{"formula": "C2 In1 Se1 Ti4", "sg": "P-6m2, hexagonal", "xc": "GGA-PBEsol", "volume [Å³/atom]": 14}
{"formula": "Ag1 Ni1 Zn5", "sg": "P4/mmm, tetragonal", "xc": "GGA-PBEsol", "bulk modulus [GPa]": 108}
{"formula": "Pd3 Se5 Te1", "sg": "P3m1, trigonal", "case": "on the lattice of Pt3TeSe5", "xc": "r²SCAN", "calculated band gap [eV]": 0.0}
{"formula": "Cd2 Hg1 Mg1 Se4", "sg": "I-42m, tetragonal", "case": "-1.2% biaxial strain in the (001) plane", "xc": "HSE", "lowest optical phonon at the zone centre (negative if imaginary) [cm⁻¹]": 37.21}
{"formula": "ordered Ba0.5Sr0.5As", "sg": "P-6m2, hexagonal", "xc": "r²SCAN", "volume [Å³/atom]": 34}
{"formula": "Cd1 Ni1 Pt1 Zn1", "sg": "I-4m2, tetragonal", "xc": "GGA-PBEsol", "lowest optical phonon at the zone centre (negative if imaginary) [cm⁻¹]": 136.7, "resistivity from phonons at 300 K (in the basal plane) [μΩ cm]": 6.578, "resistivity from phonons at 300 K (along c) [μΩ cm]": 3.301, "electron-phonon coupling constant λ": 0.167, "electrons' mean free path at 300 K [nm]": 21.77}
{"formula": "LiNbO3-type ZnSnO3", "sg": "R3c", "case": "+4.5% uniaxial strain along [1-100]", "xc": "GGA-PBEsol", "volume [Å³/atom]": 11}
{"formula": "Mg1 O8 S2 Sr1", "sg": "R-3, rhombohedral", "case": "+3% biaxial strain in the (0001) plane, other dimensions held", "xc": "r²SCAN", "energy relative to the unstrained cell [meV/atom]": 10.32, "mean in-plane stress, positive in tension [GPa]": 4.340}
{"formula": "S1 Sn1 Te1", "sg": "P-6m2, hexagonal", "xc": "r2SCAN+rVV10", "formation energy [eV/atom]": -0.1}
{"formula": "Ba1 Br3 H3 O3 Sr2", "sg": "R3, rhombohedral", "xc": "DFT-LDA", "volume [Å³/atom]": 19}
{"formula": "Hg1 Mg1 Te4 Zn2", "sg": "Cm, monoclinic", "xc": "r²SCAN", "volume [Å³/atom]": 32}
{"formula": "Dion–Jacobson phase CsSr2Nb3O10", "xc": "DD-RSH-CAM", "calculated smallest direct gap [eV]": 4.632}
{"formula": "body-centered cubic Nb", "case": "+1.5% uniaxial strain along [001], other dimensions held", "observed": "unstrained Nb (Im-3m): plasma energy 7.21 eV (from infrared Drude fit, optical), plasma energy 7.91 eV (from infrared Drude fit, optical), product of resistivity and mean free path 3.7 10⁻¹⁶ Ω m² (the empirical constant of Goodman and Kuhn)", "xc": "BLYP", "density of states within about 0.2 eV of the Fermi level [states/eV per atom]": 1.720, "mean Fermi velocity [10⁵ m/s]": 5.050, "Drude plasma energy (mean over directions) [eV]": 8.745, "Drude plasma energy (in the basal plane) [eV]": 8.780, "Drude plasma energy (along c) [eV]": 8.675, "resistivity times mean free path, ρλ (mean over directions) [10⁻¹⁶ Ω m²]": 4.039}
{"formula": "TaIrCu2", "sg": "I4/mmm", "xc": "GGA-PBEsol", "phonon-limited resistivity at 300 K [μΩ cm]": 28}
{"formula": "S2 Se2 Sn1 Zn2", "sg": "C2, monoclinic", "xc": "evGW0@PBEsol", "calculated band gap [eV]": 2.5}
{"formula": "Pb4 Se1 Sn2 Te5", "sg": "P3m1, trigonal", "xc": "mBEEF", "formation energy [eV/atom]": -0.4}
{"formula": "Au5 Sn1", "sg": "R32, rhombohedral", "case": "at 20 GPa", "observed": "Au5 Sn1 (R32) at ambient pressure: band gap 0 eV (a metal, no gap)", "xc": "HISS", "calculated band gap [eV]": 0.0}
{"formula": "K1 O3 Ta1", "sg": "Pm-3m, cubic", "case": "started as Pm-3m", "observed": "band gap 3.5 eV (n-type)", "xc": "MGGAC", "calculated band gap [eV]": 2.7}
{"formula": "As4 B2 Ga3 Sb1", "sg": "R3m, rhombohedral", "xc": "PET-OMat-S+D3(BJ) (machine-learned potential)", "lowest optical phonon at the zone centre (negative if imaginary) [cm⁻¹]": 43.42, "mean lattice thermal conductivity at 300 K [W/(m K)]": 21.56, "lattice thermal conductivity across the c axis at 300 K [W/(m K)]": 24.65, "lattice thermal conductivity along the c axis at 300 K [W/(m K)]": 15.39, "mean lattice thermal conductivity at 300 K with a single isotope of each element [W/(m K)]": 22.11}
{"formula": "Pt5SnP", "sg": "P4/mmm", "xc": "DFT-LDA", "volume [Å³/atom]": 15}
{"formula": "SnGeAs2", "sg": "Cm", "xc": "rVV10", "bulk modulus [GPa]": 35}
{"formula": "zinc-blende CdSe", "sg": "F-43m", "case": "+3% biaxial strain in the (111) plane", "xc": "WC", "energy relative to the unstrained cell [meV/atom]": 12.96, "mean in-plane stress, positive in tension [GPa]": 2.417}
{"formula": "ZrNbAs2", "sg": "P-6m2", "xc": "DFT-LDA", "density of states within about 0.2 eV of the Fermi level [states/eV per atom]": 0.556}
{"formula": "I6 K1 Rb3 Tl2", "sg": "C2, monoclinic", "xc": "SOGGA", "remark": "doubtful", "hole mass (harmonic mean over directions) [m_e]": 0.913}
{"formula": "Al3 Ga1 In1 N5", "sg": "R3m, rhombohedral", "case": "+3% biaxial strain in the (0001) plane, other dimensions held", "xc": "HSE", "calculated band gap [eV]": 2.4}
{"formula": "O3 Sb2", "sg": "Pccn, orthorhombic", "observed": "band gap 3.32 eV (powder, UV-Vis diffuse reflectance)", "xc": "HSE", "calculated band gap [eV]": 3.2}
{"formula": "Zr6Si2P", "sg": "P-62m", "xc": "PET-MAD-S 1.6 (machine-learned potential)", "elastic constant C44 [GPa]": 74.73, "Poisson's ratio (Hill average)": 0.274, "longitudinal speed of sound in a polycrystal [km/s]": 5.675, "transverse speed of sound in a polycrystal [km/s]": 3.165, "elastic Debye temperature [K]": 389.6}
{"formula": "Cu1 Lu1 Si1", "sg": "P63mc, hexagonal", "case": "+1% biaxial strain in the (0001) plane", "xc": "GGA-PBEsol", "calculated band gap [eV]": 0.0}
{"formula": "Al8 Ir2 Rh1 Ti1", "sg": "P4/mmm, tetragonal", "xc": "MS0", "density of states within about 0.4 eV of the Fermi level [states/eV per atom]": 0.444}
{"formula": "LuIn2Ga2N5", "sg": "Imm2", "xc": "r²SCAN", "volume [Å³/atom]": 14}
{"formula": "In1 P1 S1 Zn1", "sg": "R3m, rhombohedral", "case": "on the lattice of ZnGaPS", "xc": "r²SCAN", "static dielectric constant": 9}
{"formula": "Ba1 F6 V1", "sg": "R-3m, rhombohedral", "xc": "r²SCAN", "density [g/cm³]": 4.465, "mean distance to the nearest neighbour [Å]": 1.961, "lattice constant a [Å]": 7.402, "lattice constant c [Å]": 7.108, "mean distance from the V site to its 6 nearest neighbours [Å]": 1.844}